compound & space group & case & method & remark & result & measured \\
\hline
hexagonal Mg$_2$RuGa & No. 194 & - & HSE06 hybrid DFT & doubtful: it includes the strain energy of another functional's geometry & E$_{form}$ -0.25 eV atom⁻¹ & - \\
HfVMo2N4 & P3m1 & -1% biaxial strain in the (0001) plane & r²SCAN-L & doubtful: the average over energy may be far from the value at the Fermi level itself, and can even change the other way & near-Fermi-level density of states (DOS, window half-width ≈ 0.2 eV) 0.456 states/eV per atom & - \\
hexagonal germanium monoselenide & No. 194 & +2.4% biaxial strain parallel to (10-10) & r2SCAN meta-GGA & - & c 7.221 Å; density ρ 5.437 g cm⁻³; mean NN distance 2.825 Å; shortest Se nearest-neighbour distance 2.825 Å; maximum distance from Se to its first-shell neighbors 2.883 Å; perpendicular strain ε$_⊥$ along the (10-10) normal -2.369 % & unstrained GeSe (orthorhombic, Pnma): density 5.529 g/cm³ \\
monoclinic C$_{20}$H$_8$N$_2$S$_4$ & No. 4 & at 3 GPa & HSE06+D3(BJ) & - & volume per atom 10.3 Å^3/atom & C20H8N2S4 (P21) at ambient pressure: volume 12.16 Å³/atom (298 K, diffraction) \\
tetragonal Co$_7$Ni & No. 139 & - & GGA-PBEsol & doubtful: it relaxed to a cell whose proportions differ from the given one's by over 8% & near-Fermi-level density of states (DOS, window half-width ≈ 0.2 eV) 1.350 states/eV per atom; degree of spin polarisation around E$_F$ -77.99 %; highest spin moment of any atom 1.733 μB & - \\
NiCu2In3 & P3m1 & - & GGA-PBEsol & - & calculated bandgap energy 0.00 eV & - \\
vacancy-ordered double perovskite caesium hexachloroplatinate & No. 225 & under uniaxial strain of +1.6% in the [110] direction, other dimensions fixed & GGA-PBEsol & - & E(ε) − E(0) 0.269 meV atom⁻¹; uniaxial stress (+ tensile, − compressive) 0.312 GPa & - \\
CdHg2ZnTe4 & R3m & on the lattice of PbHg2ZnTe4 & r2SCAN meta-GGA & - & mean NN distance 3.016 Å; average distance from the Cd site to its 6 nearest neighbors 3.072 Å & - \\